Calculated properties

According to PET-MAD, Reuss's bound at 300 K, on a structure that the potential relaxed and DFT didn't, ScAlO3 perovskite has a bulk elastic modulus of 204 GPa. Experiment gives it a bulk modulus of 218 GPa (orthorhombic perovskite, 298 K). At the r2SCAN level, K2SO4 (Pnma) shows an atomisation energy per atom of 4.31 eV per atom. According to B3LYP, cesium tin iodide (Cs2SnI6) (Fm-3m) has a lattice parameter along the a axis of 12.342 angstrom. In the lab, it shows a = 11.628 Å (cubic, powder, 298 K, XRD Rietveld refinement). According to PET-OMat, Reuss's bound at 300 K, on a structure that the potential relaxed and DFT didn't, rock-salt RbF has a bulk elastic modulus of 21 GPa. Experiment gives it a bulk modulus of 26.7 GPa (ultrasonic). At the revPBE level, Ba2TiGe2O8 (Cmm2) shows a calculated band-gap energy of 3.80 eV. At the revPBE+D3 level, Y-CsSnI3 shows a calculated band-gap energy of 2.12 eV. According to optB86b-vdW, ZnAl2O4 spinel (Fd-3m) has a calculated band-gap energy of 4.03 eV. According to HSE06+D3, α-NbO2 (I41/a) has a lattice parameter along the a axis of 13.626 angstrom and a unit-cell edge length c of 5.904 angstrom. When it is measured, a = 13.7, c = 5.99 Å (powder neutron diffraction). According to PBE, Reuss's bound, as under hydrostatic pressure, bütschliite K2Ca(CO3)2 has a bulk elastic modulus of 36 GPa. In experiments on it, the bulk modulus is 46.9 GPa (single crystal, 295 K, single-crystal and powder synchrotron XRD in a diamond anvil cell). At the LAK level, orthorhombic CsPbBr3 (remark: it relaxed far from the starting structure) shows a bulk elastic modulus of 19 GPa. Experimentally, it has a bulk modulus of 17.5 GPa (orthorhombic perovskite, 300 K, high-pressure synchrotron powder XRD). At the HSEsol level, LiNiPO4 (Pnma) shows a calculated band-gap energy of 5.37 eV. Experiment gives it an optical gap of 5.1 eV (powder, main absorption edge in diffuse reflectance). According to LDA, BaFeF4 (Cmc21) has a spin magnetic moment μS on the iron atom of 3.25 μ_B. Experiment gives BaFeF4 (Cmc21) an ordered moment of 4.2 μB (for Fe). At the r2SCAN level, vanadium molybdenum oxide (VMoO5) (P4/n) shows a heat of formation of -2.30 eV per atom. At the r2SCANh level, Nowotny–Juza LiZnN (r2SCAN-optimized structure) shows a calculated Eg^dir of 1.75 eV. Measurements on it find a band gap of 1.91 eV (at an unstated temperature). According to r2SCAN0, KEuPSe4 (P21/m) (on the r2SCAN+rVV10 structure) has a calculated band-gap energy of 2.56 eV. Experimentally, KEuPSe4 (P21/m) has a band gap of 1.88 eV. At the PBE0 level, 3R-CuCrO2 (remark: in its own antiferromagnetic order) shows a magnetization M of 0.00 μB per atom. At the LDA level, γ-Ni31Si12 shows a heat of formation of -0.57 eV per atom. Measurements on it find a formation enthalpy of -1850 kJ/mol. According to PBEsol, CoTiO3 (R-3) has a spin magnetic moment μS on the cobalt atom of 2.39 μ_B. Experiment gives CoTiO3 (R-3) an ordered moment of 3.08 μB (ilmenite, for Co, 1.5 K, neutron powder diffraction). At the optB88-vdW level, C15 CaAl2 (Fd-3m) shows a lattice parameter along the a axis of 7.977 angstrom. In the lab, it shows a = 8.02 Å (C15 Laves). At the r2SCAN+D4 level, cubic CsCaCl3 shows a volume of 31.4 Å³ per atom. At the r2SCAN level, zinc-blende InP shows a lattice parameter along the a axis of 5.906 angstrom. As measured, InP (F-43m) has a = 5.869 Å (cubic). According to B3LYP, cubic BaF2 (Fm-3m) has a volume of 20.5 Å³ per atom. Experiment gives it a volume of 19.86 Å³/atom (diffraction). According to PBEsol, B11 TiAu (P4/nmm) has a lattice parameter along the a axis of 3.307 angstrom and a unit-cell edge length c of 6.007 angstrom. Experiment gives it a = 3.33 Å (TiCu type (B11), room-temperature phase). According to G0W0 from PBE, alpha-BeO (r2SCAN-optimized structure) has a calculated Eg^dir of 10.78 eV. In experiments on it, the band gap is 10.59 eV (ground-state structure, not zinc-blende; at Γ).